Calculated properties

Calculations on titanium disilicide (space group Fddd, No. 70) (C54 phase, b < a < c) with DFT-PBEsol yield a lattice parameter a of 8.185 Å, a unit-cell edge length b of 4.764 Å and a lattice constant c of 8.499 Å. In the lab, it shows a = 4.8, b = 8.268, c = 8.552 Å (diffraction, on the paper's own axes).
With r2SCAN with semicore states, we obtain for the 24 Ga atoms in a-InGaZnO$_4$ (sample 6, generated by quenching, no defect introduced) (remark: such values missed their lab check; a learned potential made the glass) an overall mean magnitude of the ⁷¹Ga NMR quadrupolar coupling C_Q of 16.3 MHz, an average magnitude of C_Q(⁷¹Ga) for the 10 Ga atoms bonded to 4 O of 15.3 MHz and an average magnitude of C_Q(⁷¹Ga) for the 12 Ga atoms bonded to 5 O of 17.8 MHz.
With DFT-HSE06, we obtain for HfO$_2$ (polar orthorhombic, Pca2_1) co-doped with Gd on 12.5% and Ge on 6.25% of cation sites, with charge-compensating vacancies on 3.12% of the O sublattice (zero external stress, random alloy modelled by one Hf$_{26}$Gd$_4$Ge$_2$O$_{62}$ SQS) a mean static dielectric constant at fixed strain of 21.6, a static relative permittivity ε$_r$ along the long axis a at constant strain of 19.2, a clamped static relative permittivity along b of 22.8 and a low-frequency dielectric constant along [001], the polar axis, at constant strain of 22.7.
With PBEsol on r2SCAN+rVV10 geometries, we obtain for an isolated slab with 6 metal-atom layers built from bulk antipolar Pbca HfO$_2$ in the (100) orientation (indexed in a 10.0 × 5.2 × 5.0 Å basis, double-sided replacement of oxygen with NH, 1 per side per 26 Å² cell) (remark: not checked against measurements; sensitive to the arrangement of H) an absolute difference in E$_{vac}$ between the top and bottom surfaces of 0.01 eV.
With vdW-DF2, we obtain for TaCl5 adsorbed on Mo(110), with half a layer of O in threefold hollows (2×1) (coverage 0.89 per nm², reacted: split into TaCl4 (on Mo and O) and Cl (on Mo), 1 Ta-Cl bond opened) (remark: not checked against measurements; other products may be lower) an E$_{ads}$ for reactive adsorption from the gas phase (negative if exothermic) of -1.87 eV.
With PBE0-D3(BJ)//ωB97X-D3(BJ), we obtain for the CoF$_3$ + F channel of gas-phase CoF$_4$ dissociation (remark: not checked against measurements) a bond dissociation energy at 0 K of 1.71 eV.
Calculations on the reaction Ru(EtCp)2 → C14H17Ru* + H* (by C-H scission; Ru(EtCp)2 = bis(ethylcyclopentadienyl)ruthenium) at a full inhibitor layer of pyridine (bound by pyridine → C5H4N* + ½ H2; 4.7 per nm²) on bare Cu(111) (1.48 nm² cell) with r2SCAN+rVV10 (remark: the inhibitors move aside, over an unknown barrier) yield a partial charge of the reacting Cu atom at the transition state from Bader analysis of 0.21 e, a partial charge of the reacting C atom at the transition state from Bader analysis of -0.18 e and a partial charge of the reacting H atom at the transition state from Bader analysis of -0.15 e.
Calculations on polar Pca2₁ Hf$_{0.5}$Zr$_{0.5}$O$_2$ with cation-site fractions of 12.5% Al and 12.5% Ta (zero external stress, random alloy modelled by one Hf$_{12}$Zr$_{12}$Al$_4$Ta$_4$O$_{64}$ SQS) with r2SCAN+rVV10 yield a cell volume divided by the number of cation sites of 32.90 Å^3 and an average polar anion displacement relative to the fluorite structure of 0.215 Å.
With B3LYP-D4/C-PCM, we obtain for aqueous-phase Si–Si bond scission in the Si(SiH$_3$)F$_2$-SiH$_3$ cluster model of Si through acid hydrolysis by H$_3$O⁺ (adduct-free direct pathway, 1 M etchant, 3 added explicit waters) (remark: this method missed its lab check; probably too high, as the hydronium must stay beside the bond) a free energy difference at 25 °C between the two points that fix the ωB97M-V barrier (upper minus lower) of 173.1 kJ/mol.
Calculations on the Ti + SH dissociation channel of the isolated Ti(SH) molecule with r2SCAN-D4//ωB97X-D3(BJ) (remark: not checked against measurements; a ground state's spin is unsure) yield a bond dissociation energy at 0 K of 3.91 eV.
With PBE0-D3(BJ), we obtain for the gas-phase reaction GaH2(NEt2) → GaH + HNEt2 a magnitude of the imaginary vibrational frequency at the first-order saddle point of 1377 cm^-1, a d$_{TS}$(Ga-H), breaking bond of 1.631 Å, a d$_{TS}$(Ga-N), breaking bond of 2.019 Å and a forming N-H bond length in the transition state of 1.552 Å.
With DD-PBE0, we obtain for missing oxygen atom in amorphous In-Ga-Zn oxide with In, Ga and Zn in the atomic ratio 1:3:6 (154-atom cell, configuration 5, Fermi energy at the conduction band edge, ½O$_2$ reference) (remark: a learned potential made the glass; not checked against measurements) a defect formation energy at the lowest-energy site, q = +2 of 3.51 eV and a defect formation energy at the lowest-energy site, q = 0 of 2.52 eV.
Calculations on a titanium-on-aluminum substitution (Ti$_{\mathrm{Al}}$) in Al$_3$Ni$_2$ (space group P$\bar{3}$m1, No. 164) (1a sublattice of Al) with RPBE + defect scattering theory (remark: not checked against measurements) yield a direction-averaged residual resistivity per atomic percent in the dilute limit of 15.0 μΩ cm per at.%.
Calculations on gaseous Ru(O2CH)⁺ (cation of: (formato)ruthenium) with ωB97M-V//ωB97X-D3(BJ) yield a lowest-energy spin multiplicity of 3.
With harmonic transition-state theory on rev-vdW-DF2, we obtain for the elementary step Rh(cyclo[C(CH$_2$)CHCHCHCH])(CHD)* → Rh(CHD)* + cyclo[C(CH$_2$)CHCHCHCH]* over Rh(211) (chd: 1,3-cyclohexadiene) (remark: this method missed its lab check on barriers; no saddle, as the path falls straight to the products) a log10 of the reverse rate constant in s⁻¹ at 300 °C, per site at unit coverages of 5.2.
With r2SCAN+rVV10, we obtain for the reaction Mo(cht)(CO)3 → C10H7MoO3* + H* (by C-H scission; Mo(cht)(CO)3 = tricarbonyl(cycloheptatriene)molybdenum) on pristine Ru(0001) (lateral cell area: 1.01 nm²) a C–H separation at the saddle point for the bond that breaks of 1.58 Å, a lower bound for the imaginary normal-mode frequency of the first-order saddle point of 832 cm^-1 and a zero-point correction to the activation energy measured from the separated reactants of -0.32 eV.
Calculations on Nb_Mo + H adatom pair in a suspended 2H-MoS$_2$ monolayer with rev-vdW-DF2 (remark: the same atoms are lower as another defect; such values missed their lab check) yield a transition level ε(0/−) measured from the VBM of 1.96 eV, a transition level ε(0/−) measured down from the CBM of -0.24 eV and a vacuum-aligned ε(0/-1) of -4.20 eV.
With DFT-PBEsol, we obtain for Sn-doped, O-deficient polar orthorhombic Pca2_1 HfO$_2$ with Sn on 6.25% of cation sites and uncompensated vacancies on 1.56% of O sites (zero external stress, random alloy modelled by one Hf$_{30}$Sn$_2$O$_{63}$ SQS) (remark: not checked against measurements) a mean static dielectric constant at fixed strain of 22.8, a one third of the trace of the optical dielectric tensor of 5.25, a static relative permittivity ε$_r$ along the long axis a at constant strain of 20.4, a clamped static relative permittivity along b of 24.6 and a low-frequency dielectric constant along [001], the polar axis, at constant strain of 23.6.
With DFT-PBEsol, we obtain for polar orthorhombic (Pca21) ZrO2 with Be on 9.38% of the cation sites and compensating vacancies on 4.69% of the O sites (stress-free, one quasi-random Zr29Be3O61 cell) (remark: a more distorted form of the stress-free polar phase is lower) a mean static dielectric constant at fixed strain of 23.8, a static relative permittivity ε$_r$ along the long axis a at constant strain of 22.0, a clamped static relative permittivity along b of 23.6 and a low-frequency dielectric constant along [001], the polar axis, at constant strain of 26.0.
Calculations on a bismuth-on-gallium substitution (Bi$_{\mathrm{Ga}}$) in corundum-type gallium(III) oxide (chemical potentials referenced to the elemental phases) with rev-vdW-DF2 with HSE06 band edges (remark: not checked against measurements) yield a defect formation energy at mid-gap of 3.92 eV and a lowest-formation-energy charge state at midgap of 1 e.
With ωB97M-V//r2SCAN+rVV10, we obtain for the reaction Y-O-H* + Hf(NMe2)4 → Y-O-Hf(NMe2)3* + HNMe2 (next cycle's ligand exchange; following O-H* + YCp3 → O-Y(C5H5)2* + CpH and then O-Y(C5H5)2* + H2O → O-Y(C5H5)(OH)* + CpH and then O-Y(C5H5)(OH)* + H2O → O-Y(OH)2* + CpH; the grafted Y is bonded to three O and one OH of the surface) on hydroxylated (101) surface of α-cristobalite SiO$_2$, 4.9 OH nm⁻², all single silanols (1.63 nm² slab cell) (remark: r2SCAN+rVV10 missed its lab check on barriers; a barrierless path may exist; a lower path may exist; a surface group had already gained or lost an atom, unlike in the equation; includes a rearrangement after desorption; the reference surface relaxed to a lower form; the starting fragment isn't quite the equation's) an overall activation energy, largest rise from any state to a later one, with desorption included of 0.35 eV.
With BEEF-vdW on rev-vdW-DF2 geometries, we obtain for an ordered monolayer of the carboxylic acid C12H24O2 (R-COOH → RCOO* + H*, R = undecyl, H* on a surface anion) on clean monoclinic WO$_3$(001) (remark: this kind of calculation missed its lab check; at one density or more, protons moved, so the layer isn't quite the equation's product) a surface coverage giving the lowest energy per molecule, out of 1.84 and 3.69 of 3.69 molecules/nm².
With HSE06 ΔSCF on r2SCAN+rVV10 geometries, we obtain for a Cl atom (in ClMoO2; bonded to Mo) of the adsorbed product of the step O-H* + MoO2Cl2 → O-MoO2Cl* + HCl on hydroxylated hexagonal La$_2$O$_3$(0001) surface at a coverage of 10.0 OH nm⁻² (adsorption density 0.83 nm⁻²) (remark: its lab check passed, but had no case like this; one of several forms of this termination; the surface is metastable, as it has a lower form; the product may have lower forms; a little less sure, as it converged slowly) a Cl 2p3/2 core ionization energy (relative to the vacuum level of the surface with no adsorbate, calibrated using one experimental peak) of 202.41 eV.
Calculations on N2H4 adsorbed on hydroxylated wurtzite ZnO(10-10), with 3.0 terminal OH, 3.0 bridging OH and 3.0 H2O per nm² (coverage 0.75 per nm², intact) with rev-vdW-DF2//r2SCAN+rVV10 (remark: not checked against measurements) yield an electronic adsorption energy ΔE$_{ads}$, exothermic negative of -0.71 eV.